## CuInSe₄Zn₂ (Fmm2)
PBE+D3 results
theoretical band gap: 0.3 eV

## dicalcium cuprate (Ca₂CuO₃) (Immm), (010) face, 5.7 Å slab
r2SCAN results
theoretical band gap: 0.0 eV
measured: bulk Ca2CuO3 (Immm): band gap = 1.7 eV (electron spectroscopy)